Calculated properties

Within AK13, Ga2 S2 Te2 Zn1 (space group C2, monoclinic) (remark: doubtful) is found to have a directionally averaged hole effective mass (harmonic mean) of 0.407 m0.
Within HSE, Ga3 Ge2 Mg6 Si1 (space group C2, monoclinic) is found to have a volume per atom of 20 Å³/atom.
ScTaO4 (space group I41md) was studied in r2SCAN+D3(BJ), where its ΔE_f equals -3.5 eV per atom.
Within HSE, cinnabar HgTe (-2% biaxial strain parallel to (112̄0)) is found to have a calculated E_gap of 1.1 eV. Experiment gives unstrained HgTe (F-43m) a band gap of 0 eV (a semimetal, at an unstated temperature).
Co3PdC (space group Pm-3m) was studied in MACE-MPA-0 (machine-learned potential) (remark: without LO-TO splitting), where its maximum zone-center phonon frequency (no LO-TO splitting) equals 464 cm^-1.
Within HISS, Nb1 Rh1 (space group P4/mmm, tetragonal) ([100]–[001] shear strain: +3.6%) is found to have a calculated E_gap of 0.0 eV. Experimentally, unstrained Nb1 Rh1 (L1_0, P4/mmm) has a band gap of 0 eV (a metal, no gap).
Within HSE, Ba1 Mg2 O3 (space group Immm, orthorhombic) (under 2 GPa) is found to have a calculated E_gap of 4.7 eV.
Br1 Cl1 H2 O2 Pb1 Sr1 (space group Cm, monoclinic) (+3% uniaxial deformation along [100], cell otherwise fixed) was studied in r²SCAN, where its min. optical phonon freq. at Γ (imag. as negative) equals 45.52 cm^-1, its mean electronic dielectric constant ε_∞ equals 3.465 and its orientationally averaged refractive index in the long-wavelength limit equals 1.861.
Within LAK, C1 Si2 Sr1 Ta2 (space group P4/mmm, tetragonal) is found to have a volume per atom of 18 Å³/atom.
Within GGA-PBEsol, WNi3Ga2 (space group P4/mmm) is found to have a N(E) within ~0.2 eV of E_F of 0.623 states/eV per atom, a G_VRH of 73.84 GPa, an E_VRH of 198.1 GPa, a single-crystal elastic constant C11 of 297.2 GPa, a single-crystal elastic constant C12 of 156.8 GPa and a single-crystal elastic constant C13 of 187.2 GPa.
Within HSE, Au1 Sr2 (space group Pnnm, orthorhombic) is found to have a calculated E_gap of 0.0 eV.
Within GGA-PBEsol, F6 Li1 Sr1 Zn1 (space group P312, trigonal) is found to have a volume per atom of 13 Å³/atom.
Within PET-OMat-S (machine-learned potential), Cu1 Ga1 Rh1 Ti1 (space group F4̄3m, cubic) (-1.2% biaxial strain parallel to (111)) is found to have a min. optical phonon freq. at Γ (imag. as negative) of 99.73 cm^-1.
Within GGA-PBEsol, Ga4 O8 Ti1 (space group C2/m, monoclinic) is found to have a ΔE_f of -2.2 eV per atom.
Within r²SCAN, Ru1 Te1 Zr1 (space group F4̄3m, cubic) (+2.4% uniaxial deformation along [111]) is found to have a calculated lowest direct bandgap of 1.293 eV.
Within HSE06+D3, B1 Br3 (space group P6₃/m, hexagonal) (under 1 GPa) is found to have a calculated E_gap of 4.9 eV.